Calculated properties

[r2SCAN meta-GGA] Nb3HfC4 (space group Pm-3m): crystallographic density D_x = 9.10 g/cc, ΔE vs. competing phases = 12 meV/atom, cohesive energy = 7.76 eV atom⁻¹, N(E_F) = 0.31 per eV per atom
[r2SCANh] BiYO4 (space group P2_1/c): optical dielectric constant = 4.85, minimum optical phonon frequency at q = 0 = 71 cm^-1, maximum zone-center phonon frequency with LO-TO splitting = 706 cm^-1
[HSE06 hybrid DFT] WOI2Br (space group C2/m): average volume per atom = 33.5 Å3/atom
[r2SCAN+rVV10] PdOsSc2 (space group Fm-3m): net magnetic moment μ = 0.00 μB/atom
[r2SCAN+D4] IOF3 (iodine oxytrifluoride) (space group P2_12_12_1): maximum phonon frequency ω_max at the Gamma point (no NAC) = 835 cm^-1, integrated intensity of the strongest Raman mode normalized to the total spectral area = 19 %
[r2SCAN meta-GGA] ZnNa2Si2O6(010) slab (space group C2/c): ionization energy = 5.28 eV
[HSE06 hybrid DFT] ZnMg2Te3 (space group Cc): HSE06 lattice thermal conductivity in the a direction at 300 K from the phonon BTE = 11.02 W/mK, HSE06 phonon thermal conductivity in the b direction at 300 K from Boltzmann transport theory = 10.19 W/mK, c-axis κ_l at T = 300 K obtained by solving the BTE at the HSE06 level = 11.13 W/mK, phonon mean free path at 50% cumulative lattice thermal conductivity at 300 K (BTE, HSE06) = 256.7 nm, average isotopically pure lattice thermal conductivity at 300 K (BTE, HSE06) = 10.99 W/mK, HSE06-BTE ratio of four-phonon to total scattering for heat-conducting modes at T = 300 K = 16.4 %
[Boltzmann equation in r2SCAN+U] LiVSiO4 (space group Cmcm) (remark: without scattering by spins): ratio of κ_ph along the most conductive direction to that along the least conductive (300 K, Boltzmann equation, r²SCAN+U) = 1.06, minimum over directions of the lattice thermal conductivity κ_l at 300 K from Boltzmann transport using r2SCAN with a Hubbard U correction = 17.90 W/mK, r2SCAN+U BTE lattice thermal conductivity κ_lat at 300 K, averaged over x, y and z = 18.36 W/mK
[r2SCAN, with independent particles] Sn4Ni3 (space group C2/m): k (film, λ = 193 nm) = 2.34, real part of the film's complex refractive index at 193 nm = 1.05
[Boltzmann equation in PET-MAD, on a structure that the potential relaxed and DFT didn't] Zn2SrP2 (space group P-3m1), temperature: 300, grain: 20: orientationally averaged κ_ph at T = 300 K from the BTE with MLIP force constants = 9.03 W/mK, κ_L along the highest-κ_L direction (BTE, MLIP, 300 K) = 9.78 W/mK, LTC in the most thermally resistive direction at 300 K from the phonon Boltzmann equation with MLIP force constants = 7.51 W/mK, ratio of κ_L along the most conductive direction to that along the least conductive at 300 K (Boltzmann transport, ML interatomic potential) = 1.30, MLIP-BTE average κ_lat at 300 K with no isotope scattering = 9.59 W/mK, MLIP-BTE average phonon linewidth normalized by frequency at 300 K = 1.90 %
[r2SCAN meta-GGA] Ga3Co2Th (space group P6/mmm): width of the photon-energy range with indefinite permittivity = 0.00 eV, chroma = 9, lightness in CIE L*a*b* colour space = 74.8, colour coordinate a* = 1, CIELAB b* = 9, plasma energy (minimum over polarisation directions) = 4.28 eV
[r2SCAN meta-GGA] CdAg2GeTe2Se2 (space group C2): largest eigenvalue of κ_lat (r2SCAN, phonon BTE, T = 300 K) = 0.68 W/mK
[rev-vdW-DF2] In2Rh2Th (space group Cmc2_1): crystallographic density D_x = 10.46 g/cc, ΔE vs. competing phases = 22 meV/atom, N(E_F) = 0.46 per eV per atom
[revTPSS] NiAs-type CrSb (space group P63/mmc): average volume per atom = 19.9 Å3/atom [observed: volume = 19.88 Å³/atom (diffraction)]
[r2SCAN+rVV10] Ba3Ag2Au3 (space group P-62m): net magnetic moment μ = 0.00 μB/atom
[r2SCAN+U] Cu3MgV4O14 (space group P1): calculated Kane parameter E_p for the transition across the lowest direct bandgap = 0.01 eV, calculated absorption onset relative to the band gap = 0.26 eV, double refraction for 589 nm light = 0.309, real part of the complex refractive index at 589 nm = 2.41